Simulation summary

Formula	Symmetry	Case	Method	Remark	Result	expt.
In3GaP2As2	Cm	+0.5% uniaxial strain along [010]	PBEsol	-	volume per atom 25.4 Å³ per atom	-
Ga₂HfCo₂	#139	lattice parameters set to Co₂HfSi₂ values	PBEsol	-	mean nearest-neighbor separation 2.350 angstrom; mean bond length between the Ga site and its 5 nearest neighbours 2.235 angstrom	-
SnSrS₃	#160	-	HSE06@PBE	-	calculated minimum direct energy gap 1.016 eV	-
BiTeI	-	sheet	PW91	doubtful	electron affinity 4.21 eV	-
Pb2CdH6	I4/mmm	-	rev-vdW-DF2	-	formation energy from the elements 0.46 eV atom⁻¹	-
ReMoS₄	#12	+2% axial strain in the [001] direction	PBE+D3(BJ)	-	density of states within about 0.4 eV of the Fermi energy 0.411 states/eV per atom; strain energy 2.933 meV atom⁻¹; applied uniaxial stress (σ > 0 for tension) 2.809 GPa	-
fcc In	-	-	r²SCAN	-	density of states within about 0.2 eV of the Fermi energy 0.445 states/eV per atom; stiffness matrix element C11 42.32 GPa; stiffness matrix element C12 42.58 GPa; stiffness matrix element C44 7.45 GPa	-
V2S3Se	-	sheet, +4% biaxial strain in its plane	r²SCAN	doubtful	electron affinity 5.85 eV	-
GeSc₂Se₂Te₂	#44	-	PBE0	-	calculated minimum direct energy gap 1.749 eV	-
OsPSb	#31	-	PBE	-	theoretical density 10.35 g cm⁻³; mean nearest-neighbor separation 2.446 angstrom; a-axis lattice constant 3.101 angstrom; unit cell dimension b 5.597 angstrom; length of lattice vector c 6.339 angstrom; mean bond length between the Sb site and its 4 nearest neighbours 2.678 angstrom	-
LuScAl2O6	Imm2	-	PBEsol	-	volume per atom 9.7 Å³ per atom	-
NaTiNCl	R3m	-	PBE	doubtful: it includes the strain energy of another functional's geometry	formation energy from the elements -1.16 eV atom⁻¹	-
Nb₂Hg	#194	-	MACE-MPA-0 (machine-learned potential)	-	bulk modulus 161 GPa	-
PtRh	#166	-1.6% equibiaxial strain in (0001)	PET-MAD-S 1.6 (machine-learned potential)	-	strain energy 10.14 meV atom⁻¹; average of the two in-plane principal stresses (tension taken as positive) -7.225 GPa	-
thortveitite-type Y₂Si₂O₇	-	-	PBE	-	effective mass of electrons 0.52 m_0	-
Sn₂ZrHfSe₈	-	isolated sheet, lattice parameters set to HfZrSn₂S₈ values	WC	-	E_vac − E_VBM 5.56 eV	-
NbZr2SiO8	I-4	-	SevenNet-0 (machine-learned potential)	-	stiffness matrix element C11 189.4 GPa; stiffness matrix element C12 273.5 GPa; stiffness matrix element C13 118.8 GPa; stiffness matrix element C33 263.4 GPa; stiffness matrix element C44 3.13 GPa	-
L12 Cu₃Pt	-	-	EAM (force field)	without LO-TO splitting	highest optical phonon frequency at Γ 272 cm^-1	-
WHfSi₄	#22	-	MS2	-	density of states within about 0.2 eV of the Fermi energy 0.245 states/eV per atom	-
alpha-GeTe	R3m	-2.4% biaxial strain in the (0001) plane	LDA	doubtful: the gap is so narrow that the bands may be crossed or inverted	calculated minimum direct energy gap 0.373 eV	-
Zr₂Hf₃Si₄N	#160	-	PBEsol	-	density of states within about 0.2 eV of the Fermi energy 0.442 states/eV per atom	-
Bi₂Mg₂Ba	#164	-1.2% axial strain in the [0001] direction	PET-OMat-S (machine-learned potential)	-	strain energy 0.772 meV atom⁻¹; applied uniaxial stress (σ > 0 for tension) -0.575 GPa	-
Ni₅PtFe₂	#123	-	PBE	-	net magnetization 1.19 Bohr magnetons per atom	-
ZnMnSe₂	#156	-0.8% equibiaxial strain in (112̄0)	PBEsol	-	perpendicular strain ε⊥ along the (112̄0) normal 0.904 %	-
ZnMn2Se4	Fd-3m	-1% biaxial strain in the (001) plane	CHGNet 0.3.0 (machine-learned potential)	-	volume per atom 21.8 Å³ per atom	-
Sn3Ge	P-4m2	-	r²SCAN	-	lowest q = 0 optical phonon frequency ν_opt (minus sign if imaginary) 47.20 cm^-1	-
ordered PtGe₀.₅Si₀.₅	#4	-	PBE	-	density of states within about 0.2 eV of the Fermi energy 0.229 states/eV per atom	-
ordered Hf₀.₅Zr₀.₅Se₂	-	isolated sheet, +2.4% in-plane uniaxial strain perpendicular to the shortest lattice vector, other dimensions fixed	MACE-MPA-0+D3(BJ) (machine-learned potential)	-	strain energy 4.776 meV atom⁻¹; uniaxial membrane stress (negative in compression) 1.515 N/m	-
B2 RuTi	-	-2.4% axial strain in the [110] direction	PW91	-	lowest q = 0 optical phonon frequency ν_opt (minus sign if imaginary) 208.0 cm^-1	-
LaYAl2O6	P4/mmm	-	PBEsol	-	volume per atom 10.4 Å³ per atom	-
cubic AlP	-	-	HSE06	-	calculated electronic band gap 2.41 eV	band gap = 2.45 eV (300 K, indirect absorption edge)
Sc₂S₂Se	#164	-	RPBE	doubtful: it includes the strain energy of another functional's geometry	formation energy from the elements -1.43 eV atom⁻¹	-